Computed values

rVV10 gives ZrSn3Se8 [P2/m, no. 10] a lowest Γ-point phonon frequency excluding acoustic modes (imaginary reported as negative) of 22.10 1/cm.
r2SCAN+SOC predicts that Ba2RuAlO6 [Fm-3m, no. 225] (remark: not the ground state) has a max. atomic spin moment ms of 1.910 μ_B and a largest single-atom μ_orb (magnitude) of 0.023 μ_B.
PBEsol predicts that CaZr2Ni2 [I4/mmm, no. 139] has a mean atomic volume of 20 Å³ per atom.
SG4 predicts that MgSrCu2 [P63/mmc] has a mean density of states in a window of roughly ±0.2 eV centred on EF of 0.466 states/eV per atom.
r2SCAN predicts that ZrSiC2 [P3m1, no. 156] (remark: without LO-TO splitting) has a maximum zone-center phonon frequency (no LO-TO splitting) of 784 1/cm.
r2SCAN predicts that CaF2 [Pnnm] has a ΔEf of -4.2 eV/atom. As measured, CaF2 (fluorite, Fm-3m) has a formation enthalpy of -1215 kJ/mol (298 K).
LDA+SOC predicts that NaLiTa2S4 [P-3m1, no. 164] (under biaxial strain of -1.5% in the (0001) plane, other dimensions fixed) has a lowest Γ-point phonon frequency excluding acoustic modes (imaginary reported as negative) of 50.03 1/cm.
r2SCAN predicts that WC-type molybdenum phosphide ((11-20) in-plane biaxial strain of -2%) (remark: without LO-TO splitting) has a maximum zone-center phonon frequency (no LO-TO splitting) of 429 1/cm. In experiments on unstrained MoP (P-6m2), the highest zone-centre phonon is 409 cm⁻¹ (single crystal, Raman at room temperature).